PbMgBiH (P4/nmm) by r2SCAN → crystal density 7.846 g/cm3, ⟨d$_{NN}$⟩ 2.706 Å, lattice constant a 4.611 Å, c-axis lattice parameter 8.790 Å, mean distance d$_{avg}$ of the 4 nearest atoms from the Pb site 2.469 Å
YGa (Cmcm) by r2SCAN → crystal density 5.509 g/cm3, ⟨d$_{NN}$⟩ 2.827 Å, lattice constant a 4.339 Å, unit-cell edge length b 10.85 Å, c-axis lattice parameter 4.065 Å, mean distance d$_{avg}$ of the 2 nearest atoms from the Ga site 2.601 Å [experiment: a = 4.302, b = 10.86, c = 4.073 Å (diffraction, on the paper's own axes)]